When 4H hexagonal Ag is calculated with MACE-MPA-0 (machine-learned potential), the volume is 18.0 A^3/atom. In experiments on Ag (P63/mmc), the volume is 18.04 Å³/atom (diffraction).
When BaLuAgS3 (Cmcm) is calculated with r2SCAN, the average electron effective mass is 0.64 m0.
We ran r2SCAN on beta-SnS (Cmcm, No. 63) (biaxial ε∥ = +1%, (010) plane) and found that its average electron effective mass is 0.24 m0. Experiment gives unstrained SnS (Pnma) an electron mass of 0.45 m_e (density-of-states, approximate).
We ran r2SCAN on BeHgZn2Se4 (R3m, No. 160) (+2% axial strain in the [0001] direction) and found that its mean strain normal to the load axis is -0.571 %.
We ran M08-SO on Ca2HgO3 (Immm, No. 71) and found that its calculated direct gap Eg,dir is 5.094 eV.
When Mg6Zn4Se2TeS7 (Pm, No. 6) is calculated with B3LYP, the calculated direct gap Eg,dir is 2.336 eV.
When ceria (CeO2) (Fm-3m, No. 225) is calculated with r2SCAN, the volume is 13.4 A^3/atom. Experiment gives CeO2 (Fm-3m) a volume of 13.20 Å³/atom (diffraction).
When LiTlGeF6 (F-43m, No. 216) is calculated with PBEsol, the average electron effective mass is 1.87 m0.
We ran HSE06 on Ti4CoGa3 (P4/mmm) and found that its DOS within ~0.2 eV of EF is 0.498 states/eV per atom.
We ran r2SCAN on BaLa2Ir (R-3m) (+1% biaxial strain in the (0001) plane) and found that its (0001) out-of-plane strain is -0.642 %.
We ran r2SCAN on rhombohedral ScCuO2 (biaxial ε∥ = +1.5%, (11-20) plane) and found that its calculated direct gap Eg,dir is 2.495 eV. Measurements on unstrained ScCuO2 (3-layer polytype, R-3m) find an optical gap of 3.88 eV (powder, UV-vis absorption spectra).
We ran PBEsol+DMFT on ScBiRu2O6 (C2/m, No. 12) and found that its maximum dynamically screened moment of a d shell in the paramagnetic state is 0.395 μ_B, its largest instantaneous d-shell magnetic moment is 1.485 μ_B and its mass enhancement factor is 1.461.
We ran HSE06 on Co6NiPd (Pm, No. 6) (remark: doubtful: the cells may be in different spin or electronic states, so their differences needn't come from the stated change) and found that its DOS within ~0.4 eV of EF is 0.340 states/eV per atom, its spin polarization P close to the Fermi level is -32.60 % and its maximum local spin moment is 2.083 μ_B.
We ran r2SCAN+rVV10 on NiCo2Cu2Al (Imm2, No. 44) (cell parameters taken from IrCo2Cu2Al) (remark: doubtful: the average over energy may be far from the value at the Fermi level itself, and can even change the other way) and found that its DOS within ~0.2 eV of EF is 0.662 states/eV per atom.
When ScTiPbN (P-3m1, No. 164) is calculated with r2SCAN, the volume is 16.3 A^3/atom.
When orthorhombic HgO (-0.8% axial strain in the [010] direction) is calculated with rev-vdW-DF2, the average electron effective mass is 1.15 m0.